First-principles data

With HSE06@PBE, we obtain for CsPbI₃ in No. 140 a calculated bandgap of 1.82 eV. Calculations on Ru2PdNiSi4 in Pm with SevenNet-0 (machine-learned potential) yield an incompressibility of 180 GPa. Calculations on CuF₂ in No. 136 ((001)-plane biaxial strain: -2.4%) with DFT-PBEsol yield a N(E) within ~0.2 eV of E_F of 0.463 states/eV per atom, a spin polarization P close to the Fermi level of -97.49 %, a largest atomic spin magnetic moment of 0.729 Bohr magnetons, an energy relative to the unstrained structure of 3.462 meV atom⁻¹ and a mean in-plane normal stress in the tension-positive convention of -2.157 GPa. Experiment gives CuF2 (P21/c) an ordered moment of 0.75 μB (for Cu, at 1.9 K, by neutron diffraction, on a powder). With AM05, we obtain for NbWCo₆ in No. 187 ((0001)-plane biaxial strain: +2.4%) a N(E) within ~0.2 eV of E_F of 0.961 states/eV per atom.